First-principles data

With mBEEF, we obtain for Ga2MgGeN4 (Pm, No. 6) a calculated bandgap energy of 2.01 eV.

With GGA-PBEsol, we obtain for AlNi2 (Fd-3m, No. 227) a volume per atom of 11.8 Å3/atom.

Calculations on Cu2ZnGeTe4 (I-4) (+0.5% biaxial strain in the (110) plane) with r²SCAN yield a strain energy of 0.448 meV per atom and an average of the two in-plane principal stresses (tension taken as positive) of 0.526 GPa.

Calculations on SnSr3Se4 (Cmmm, No. 65) with TM (remark: doubtful) yield a conduction-band effective mass of 0.41 m_e.

Calculations on MgCaSi3 (Pmn21, No. 31) with LDA yield a volume per atom of 21.7 Å3/atom.

With GGA-PBEsol, we obtain for AuMo4C2As (P-6m2, No. 187) (using the Ta4AuC2As cell parameters) an average DOS within approximately ±0.2 eV of the Fermi level of 0.669 states/eV per atom.

With SevenNet-0+D3(BJ) (machine-learned potential), we obtain for MgGeO3 (P21/m, No. 11) ((001) plane strained biaxially by +2.4%) a volume per atom of 12.4 Å3/atom. As measured, unstrained MgGeO3 (C2/c) has a volume of 10.88 Å³/atom (293 K, diffraction).

Calculations on Ta3Ge5As (C2, No. 5) with PET-OMat-S (machine-learned potential) yield a Hill-averaged shear modulus GH of 83.07 GPa, a Young's modulus E in the Hill approximation of 210.2 GPa, a highest Γ-point phonon frequency of the simulation cell of 236.1 1/cm, a mixing energy relative to TaGe2 and TaAs2 in the P6222 structure of 1.200 meV per atom, a Poisson's ratio (Voigt–Reuss–Hill average) of 0.265 and a longitudinal wave speed cL in a polycrystal of 4.878 km/s.

With r²SCAN, we obtain for MgCa3PSbI2 (Pm, No. 6) (remark: doubtful) an ε∞ (isotropic average) of 5.818 and an orientationally averaged refractive index in the long-wavelength limit of 2.412.

Calculations on ZnFr2F5 (P4/mmm, No. 123) with HSE yield a volume per atom of 23.2 Å3/atom.

Calculations on Sn2Ag2Ca (Fmmm, No. 69) with HSE yield an average DOS within approximately ±0.4 eV of the Fermi level of 0.319 states/eV per atom.

Calculations on NiNbTa (Cmmm, No. 65) with HSE yield a volume per atom of 15.3 Å3/atom.

Calculations on CuTa5 (C2/m, No. 12) with HSE12s yield a volume per atom of 17.2 Å3/atom.

With r²SCAN+D3(BJ), we obtain for TiTe3 (P21/m, No. 11) a shortest bond length from Ti to its first coordination sphere of 2.814 Å and a longest Ti bond length in the first coordination shell of 3.235 Å.

Calculations on GaAlTe3 (P21/m, No. 11) with r²SCAN+rVV10 yield a formation energy from the elements of -0.35 eV atom⁻¹.

With r²SCAN, we obtain for Pt6ZrSi4 (P-6m2, No. 187) a volume per atom of 15.3 Å3/atom.

Calculations on Pd2NiTi (P4/mmm, No. 123) (pressure: 9 GPa) with LDA yield an average DOS within approximately ±0.2 eV of the Fermi level of 0.436 states/eV per atom and a mean Fermi velocity ⟨vF⟩ of 2.303 10⁵ m/s.

With vdW-DF3-opt1, we obtain for Hf3MgAs4 (Pm-3m, No. 221) (remark: without LO-TO splitting) a highest-frequency Γ mode without LO–TO splitting of 257 1/cm.

Calculations on Na2AgTlBr6 (R3) with LDA yield a calculated bandgap energy of 0.29 eV.

Calculations on Ir3Rb2CsS6 (Cm, No. 8) with DD-RSH-CAM yield a calculated bandgap energy of 2.74 eV.

With GGA-PBEsol, we obtain for AuCu4In3 (Pmm2) a formation energy from the elements of 0.08 eV atom⁻¹.

With HSE, we obtain for SrCaMgS3 (C2/c) (on the lattice of SrCaMgSe3) a lowest q = 0 optical phonon frequency ν_opt (minus sign if imaginary) of -149.2 1/cm.

Calculations on AuAgS (P21/m, No. 11) ((100) plane strained biaxially by +2%) with r²SCANh yield a calculated bandgap energy of 0.81 eV.

Calculations on Al4Se4BrClI2 (P1, No. 1) (using the Al4Te4BrClI2 cell parameters) with evGW0@PBEsol yield a calculated bandgap energy of 3.86 eV.